Computed values

[DD-r²SCANH] bromellite (BeO), using the r²SCAN-relaxed structure: computed band gap = 11.7 eV [measured: band gap = 10.6 eV]
[B3LYP] AgIO3 (space group Pca21, orthorhombic): computed band gap = 4.4 eV [measured: band gap = 3.4 eV (approximate value)]
[CAM-B3LYP] Rb5Li6B11O22 (space group C2), on the r2SCAN structure: computed band gap = 9.2 eV
[DD-r²SCANH] spinel Tm2CdS4, using the r²SCAN-relaxed structure (remark: 4f levels left out): computed band gap = 2.7 eV [measured: band gap = 2.4 eV (spinel)]
[r²SCAN0] K2CrO4 (space group Pnma): computed band gap = 5.7 eV
[HSE06 hybrid DFT] rock salt CrN (space group Fm-3m, cubic): computed band gap = 1.4 eV
[G₀W₀@r²SCAN, plus r²SCAN's shift by spin-orbit coupling] BSb (space group F-43m), on the r2SCAN structure: computed band gap = 1.2 eV
[HSE06 hybrid DFT] KInSe2 (space group C2/c), on the r2SCAN+rVV10 structure: computed band gap = 2.5 eV [measured: KInSe2 (C2/c): band gap = 2.71 eV (film, UV/visible spectroscopy)]
[HSEsol] Tl6SeI4 (space group P4/mnc, tetragonal): computed band gap = 1.8 eV [measured: band gap = 1.86 eV (single crystal, indirect)]
[r²SCAN0] orthorhombic perovskite LaInO3, using the r²SCAN-relaxed structure: computed band gap = 5.5 eV
[HSEsol] Sr2YNbO6 (space group P21/c, monoclinic): computed band gap = 5.0 eV [measured: band gap = 3.9 eV (powder, diffuse reflectance)]
[AM05] NdPO4 (space group P21/c) (remark: 4f levels left out): computed band gap = 5.8 eV
[DFT (PBE)] MnBr2 (space group P-3m1): computed band gap = 2.0 eV [measured: MnBr2 (P-3m1): band gap = 4.4 eV (film, 1 layer, 1.7 K, scanning tunnelling spectroscopy)]
[r²SCAN+D3] Ag3VO4 (space group C2/c, monoclinic): computed band gap = 1.1 eV
[revPBE+D3] LiF: computed band gap = 9.4 eV [measured: band gap = 13.7 eV (rock salt, mostly low-temperature values)]
[revPBE] Pb4FeSb6S14 (space group P21/c, monoclinic) (remark: it relaxed far from the starting structure): computed band gap = 0.2 eV
[CAM-B3LYP] Fe2B2O5 (space group P-1, triclinic), based on the r²SCAN + U crystal structure: computed band gap = 7.0 eV [measured: band gap = 3.6 eV (absorption edge from diffuse reflectance)]
[B3LYP] Tl4CdI6 (space group P4/mnc, tetragonal), geometry optimized at the r²SCAN+rVV10 level (remark: it relaxed far from the starting structure): computed band gap = 3.1 eV [measured: band gap = 2.8 eV (direct)]
[vdW-DF2] alpha-AgGaO2 (space group R-3m, rhombohedral): computed band gap = 0.4 eV [measured: band gap = 2.5 eV (3-layer polytype, powder, diffuse reflectance)]
[RPBE] Ba3GeS5 (space group Pnma, orthorhombic): computed band gap = 2.2 eV [measured: band gap = 3.0 eV (orthorhombic, single crystal)]
[r²SCAN0] macedonite (PbTiO3): computed band gap = 4.1 eV
[HSE06, corrected for spin-orbit coupling] Dy4GaSbS9 (space group Aea2, orthorhombic) (remark: 4f levels left out): computed band gap = 3.1 eV [measured: band gap = 2.58 eV (orthorhombic)]
[r²SCANh] CuN3 (space group I41/a, tetragonal), using the r²SCAN-relaxed structure: computed band gap = 2.1 eV [measured: band gap = 4.17 eV]
[HSE06 hybrid DFT] Cs3Sb2Br9 (space group P-3m1, trigonal), geometry optimized at the r²SCAN+rVV10 level: computed band gap = 2.4 eV [measured: optical gap = 2.31 eV (layered vacancy-ordered perovskite, powder, UV-vis reflectance)]